DFT results

When V2O5 (Pmmn) is measured, the formation enthalpy is -2.296 eV/atom (powder, 298 K, standard enthalpy quoted from the CRC Handbook). According to r²SCAN+U, high-pressure δ-V2O5 has a formation energy of -2.2 eV/atom.
At the r²SCAN level, rhombohedral Co18Ni14IrCu11 (R3m, rhombohedral) shows a formation energy of 0.0 eV/atom.